Computed values

Mg3SeTe2 in P3m1 was studied in GW (G0W0 from PBE), where its calculated band gap equals 3.09 eV.
Ge₂N₂O in Cmc2₁, no. 36 was studied in revPBE+D3(BJ), where its volume equals 13.7 Å³/atom. Experimentally, Ge2N2O (Cmc21) has a volume of 13.68 Å³/atom (diffraction).
Within r²SCAN+rVV10, TePBr in P-6m2, no. 187 is found to have a density of states within about 0.2 eV of the Fermi level of 0.574 states/eV per atom.
NbWS₄ in Cm, no. 8 (lattice fixed to that of NbWSe₄) was studied in SCAN, where its density of states within about 0.2 eV of the Fermi level equals 0.372 states/eV per atom.
Within AM05, Li₂Pt₇Pd₇ in Cm, no. 8 (-1.6% equibiaxial strain in (010)) is found to have a density of states within about 0.4 eV of the Fermi level of 1.066 states/eV per atom.
L12 Pt₃In in Pm-3m, no. 221 was studied in DFT-LDA, where its mean Fermi velocity equals 3.989 10⁵ m/s, its shear modulus (Hill average) equals 79.22 GPa, its Young's modulus (Hill average) equals 214.6 GPa, its elastic constant C11 equals 318.8 GPa, its elastic constant C12 equals 208.6 GPa and its elastic constant C44 equals 101.0 GPa.
Within DFT-LDA, ScYAl2O6 in I-42m is found to have an electron effective mass of 1.03 m_e.
Within GGA-PBE, Ge₃S₂Se in P-3m1, no. 164 is found to have a volume of 21.2 Å³/atom.